| Formula | Space group | System | Functional | Result | measured |
|---|---|---|---|---|---|
| TaHfS2Se2 | P2/m | - | r2SCAN+D3(BJ) | a-axis length 6.093 angstrom; lattice parameter b 3.532 angstrom; lattice parameter c 6.147 angstrom; crystallographic density D_x 7.300 g/cm³; mean NN distance 2.527 angstrom; mean S–neighbor distance (3 nearest neighbors) 2.499 angstrom | - |
| Cu2HgSnS4 | I-42m | Ti substituting for Sn, 1 in 4 | DFT (r2SCAN) | a-axis length 5.567 angstrom; lattice parameter c 10.85 angstrom; average bond length at the dopant site (4 nearest neighbors) 2.305 angstrom; change in average atomic volume -1.462 % | - |
| FeV3 | Pm-3n | - | DFT (r2SCAN) | a-axis length 4.615 angstrom | - |
| VMo2Se2Te4 | P3m1 | Sb atom occupying a Se lattice site (Sb(Se)) (site 1 of 2), site fraction 1/8 | r2SCAN+rVV10 | a-axis length 3.528 angstrom; lattice parameter c 20.79 angstrom; average bond length at the dopant site (3 nearest neighbors) 2.716 angstrom; change in average atomic volume 0.860 % | - |
| ZrS3 | P21/m | - | rVV10 | a-axis length 5.188 angstrom; lattice parameter b 3.672 angstrom; lattice parameter c 9.052 angstrom | a = 5.111, b = 3.618, c = 8.973 Å (powder XRD at room temperature, on the paper's own axes) |
| GaAg5Ba6 | C2/m | Zn atom occupying an Ag lattice site (Zn(Ag)) (site 3 of 3), site fraction 1/10 | DFT (r2SCAN) | a-axis length 10.04 angstrom; lattice parameter b 17.27 angstrom; lattice parameter c 5.747 angstrom; average bond length at the dopant site (14 nearest neighbors) 3.756 angstrom; change in average atomic volume -0.014 % | - |
| AlNi3 | Pmmn | - | DFT (r2SCAN) | a-axis length 4.044 angstrom; lattice parameter b 5.079 angstrom; lattice parameter c 4.279 angstrom; crystallographic density D_x 7.673 g/cm³; mean NN distance 2.463 angstrom; minimum nearest-neighbour distance 2.458 angstrom | AlNi3 (Pm-3m): density = 7.5 g/cm³ |
| MoCu3Te4 | P-43m | - | DFT (r2SCAN) | a-axis length 5.893 angstrom | - |